First-principles data

ordered InTe0.5S0.5 (space group Ima2, no. 46) was studied in PET-OMat-S (machine-learned potential) (remark: without LO-TO splitting), where its highest-frequency Γ mode without LO–TO splitting equals 283 1/cm. Within PET-OMat-S (machine-learned potential), the zirconium vanadium germanide Zr4VGe3 (space group I4/mcm, no. 140) (remark: without LO-TO splitting) is found to have a highest-frequency Γ mode without LO–TO splitting of 275 1/cm. the W-Co-Ni compound WCoNi6 (space group P4/mmm, no. 123) was studied in EAM (force field) (remark: without LO-TO splitting), where its highest-frequency Γ mode without LO–TO splitting equals 315 1/cm. Within DFT-PBEsol, YPdSi (space group P63/mmc) (remark: without LO-TO splitting) is found to have a highest-frequency Γ mode without LO–TO splitting of 316 1/cm. Zr2IrGa3 (space group R-3m) was studied in PET-OMat-S (machine-learned potential) (remark: without LO-TO splitting), where its highest-frequency Γ mode without LO–TO splitting equals 290 1/cm. ZrTi2Mo (space group P4/mmm) was studied in EAM (force field) (remark: doubtful: it relaxed to a cell whose proportions differ from the given one's by over 8%; without LO-TO splitting), where its highest-frequency Γ mode without LO–TO splitting equals 246 1/cm. the Cu-In-Sn compound CuInSn6 (space group R-3, no. 148) was studied in DFT-r2SCAN (remark: doubtful: it relaxed to a cell whose proportions differ from the given one's by over 8%; without LO-TO splitting), where its highest-frequency Γ mode without LO–TO splitting equals 189 1/cm. As1 Ba1 Li2 P1 (space group I4mm, no. 107) was studied in PET-MAD-S 1.6 (machine-learned potential) (remark: without LO-TO splitting), where its highest-frequency Γ mode without LO–TO splitting equals 390 1/cm. Within SevenNet-l3i5 (machine-learned potential), the sodium indium gallium nitride Na3In3Ga2N6 (space group P-6, no. 174) (remark: without LO-TO splitting) is found to have a highest-frequency Γ mode without LO–TO splitting of 563 1/cm. the lead cadmium tin telluride Pb5CdSn2Te8 (space group Cm, no. 8) was studied in PET-OMat-S (machine-learned potential) (remark: without LO-TO splitting), where its highest-frequency Γ mode without LO–TO splitting equals 126 1/cm. Within SevenNet-l3i5 (machine-learned potential), the Co-Pt-Pd compound Co2PtPd (space group P4/mmm, no. 123) (remark: without LO-TO splitting) is found to have a highest-frequency Γ mode without LO–TO splitting of 270 1/cm. the potassium strontium phosphide KSrP (space group P4/nmm, no. 129) was studied in DFT-PBEsol (remark: without LO-TO splitting), where its highest-frequency Γ mode without LO–TO splitting equals 212 1/cm. Within SevenNet-l3i5 (machine-learned potential), the lanthanum gold oxide LaAuO3 (space group Ama2, no. 40) (remark: without LO-TO splitting) is found to have a highest-frequency Γ mode without LO–TO splitting of 587 1/cm. the cesium mercury scandium chloride CsHgScCl6 (space group P312, no. 149) was studied in DFT-PBEsol (remark: without LO-TO splitting), where its highest-frequency Γ mode without LO–TO splitting equals 299 1/cm. Within PET-OMat-S (machine-learned potential), the Ir-Cu compound Ir8Cu (space group I4/mmm, no. 139) (remark: without LO-TO splitting) is found to have a highest-frequency Γ mode without LO–TO splitting of 191 1/cm. Within MACE-MPA-0 (machine-learned potential), Co1 I1 Mg1 P1 (space group Pmm2, no. 25) (remark: without LO-TO splitting) is found to have a highest-frequency Γ mode without LO–TO splitting of 321 1/cm. C6H5FN2S2 (space group P21/c, no. 14) was studied in rVV10 (remark: without LO-TO splitting), where its highest-frequency Γ mode without LO–TO splitting equals 3145 1/cm. the Ba-Pt-Pb compound BaPtPb3 (space group I4mm, no. 107) was studied in DFT-PBEsol (remark: without LO-TO splitting), where its highest-frequency Γ mode without LO–TO splitting equals 140 1/cm. Within PET-OMat-S (machine-learned potential), Ni5GeSi (space group P4/mmm) (remark: without LO-TO splitting) is found to have a highest-frequency Γ mode without LO–TO splitting of 406 1/cm. Within MACE-MPA-0 (machine-learned potential), the Ti-Cr-Ni compound Ti6CrNi5 (space group Cmmm, no. 65) (remark: without LO-TO splitting) is found to have a highest-frequency Γ mode without LO–TO splitting of 282 1/cm. Within MACE-MPA-0 (machine-learned potential), Co4Ni3Ag (space group P2/m) (remark: without LO-TO splitting) is found to have a highest-frequency Γ mode without LO–TO splitting of 280 1/cm. 21H-SiC (-3% biaxial strain in the (0001) plane) was studied in DFT-r2SCAN (remark: without LO-TO splitting), where its highest-frequency Γ mode without LO–TO splitting equals 1009 1/cm. Measurements on unstrained SiC (3C (zinc blende), F-43m) find a highest zone-centre phonon of 797.5 cm⁻¹ (292 K, FTIR reflectance). Within PET-OMat-S (machine-learned potential), the Zr-Ni-Cd compound ZrNi2Cd3 (space group P6/mmm, no. 191) (remark: without LO-TO splitting) is found to have a highest-frequency Γ mode without LO–TO splitting of 287 1/cm. Within DFT-PBEsol, MgAg3 (space group Pmmn) (remark: without LO-TO splitting) is found to have a highest-frequency Γ mode without LO–TO splitting of 230 1/cm.